ordered Zr3In0.5Ga0.5 [Pm-3]
functional: GGA-PBEsol
bulk modulus B: 107 GPa

RbVCl3 [P63/mmc]
functional: GGA-PBEsol
remark: not the ground state; doubtful: the cells may be in different spin or electronic states, so their differences needn't come from the stated change
V/N: 24.1 A^3/atom
lab value: volume = 25.77 Å³/atom (diffraction)

BaSnF6 [R-3m], -2% uniaxial strain along [11-20]
functional: r2SCAN+SOC
strain-induced change in total energy: 1.446 meV per atom
uniaxial tensile stress (negative in compression): -1.519 GPa

NaZnSH [R-3m], on the lattice of NaZnSeH
functional: DSH
calculated band gap E_g: 4.36 eV